crystal & space group & functional & volume per atom [Å^3/atom] & measured \\
\hline
LiNbO3-type magnesium metasilicate & - & SevenNet-l3i5+D3(BJ) (machine-learned potential) & 8.4 & MgSiO3 (Pbca): volume = 10.40 Å³/atom (diffraction) \\
Al3Hg2InTe8 & C2, #5 & MACE-MPA-0+D3(BJ) (machine-learned potential) & 33.0 & - \\
Li2TaNbO6 & Fm-3m & DFT (PBEsol) & 12.1 & - \\
cerussite (lead carbonate) & Pnma, #62 & MACE-MPA-0 (machine-learned potential) & 14.4 & volume = 13.50 Å³/atom (diffraction) \\